Q: What does WC give for HfTiGa2Sb2 [#74]?
A: The N(E) within ~0.4 eV of EF is 0.745 states/eV per atom.

Q: What does HSE06 hybrid DFT give for tellurium(IV) oxide (TeO2) [#43] (under 10 GPa)?
A: The calculated band-gap energy is 4.43 eV.
When TeO2 (amorphous) at ambient pressure is measured, the optical gap is 3.79 eV (UV optical absorption).

Task: estimate the DFT-LDA result for Cs3OI [Pm-3m].
Answer: Poisson's ratio (Voigt–Reuss–Hill average) 0.266, polycrystalline longitudinal sound velocity 2.734 km/s, aggregate shear-wave velocity VS 1.543 km/s and Debye characteristic temperature from elastic data 152.7 K

Q: What does r2SCAN meta-GGA give for anatase TiO2 [I41/amd] (remark: doubtful: two programs disagree under PBEsol)?
A: The c-axis phonon thermal conductivity κph at T = 300 K is 7.020 W m-1 K-1.
Experiment gives TiO2 (I41/amd) a thermal conductivity of 4.3 W/(m K) (film, 345 nm, along c, 295 K, time-domain thermoreflectance).

Task: estimate the DFT-LDA result for InAlPSb [P2221].
Answer: wavenumber of the lowest-lying optical phonon at the Brillouin zone centre (negative if imaginary) 47.42 cm-1

Task: estimate the DFT (PBEsol) result for Mg4IrPdIn2 [#187].
Answer: formation energy from the elements -0.36 eV atom⁻¹

Task: estimate the optPBE-vdW result for Ag2AuIn [#123].
Answer: atomic volume 19.3 Å³/atom

Task: estimate the DFT (PBEsol) result for CsPdBr3 [C2/m] (remark: without LO-TO splitting).
Answer: highest optical phonon frequency at Γ 267 cm-1

Q: What does r2SCAN meta-GGA give for YAgSe2 [#164]?
A: The average electron effective mass is 0.63 m0.

Q: What does SevenNet-0 (machine-learned potential) give for WNi3Mg2 [#123] (remark: doubtful: it relaxed to a cell whose proportions differ from the given one's by over 8%)?
A: The atomic volume is 14.1 Å³/atom.

Q: What does vdW-DF give for Mg2SiTe4 [#121]?
A: The bulk modulus is 24 GPa.

Q: What does B1WC give for CdZn3S2Te2 [#6]?
A: The atomic volume is 24.7 Å³/atom.

Task: estimate the GAM result for TaWMoP3 [#146].
Answer: atomic volume 13.8 Å³/atom

Q: What does HISS+SOC give for L12 TaRh3 (-2.4% [001] uniaxial strain)?
A: The atomic volume is 14.0 Å³/atom.
In experiments on unstrained TaRh3 (Pm-3m), the volume is 14.38 Å³/atom (diffraction).

Q: What does HSE06+D3(BJ) give for Zr3TiP2Se4 [#6] (remark: doubtful)?
A: The N(E) within ~0.2 eV of EF is 0.294 states/eV per atom.

Task: estimate the HSE06 hybrid DFT result for tin monocarbide (SnC) [#160].
Answer: calculated minimum direct energy gap 1.623 eV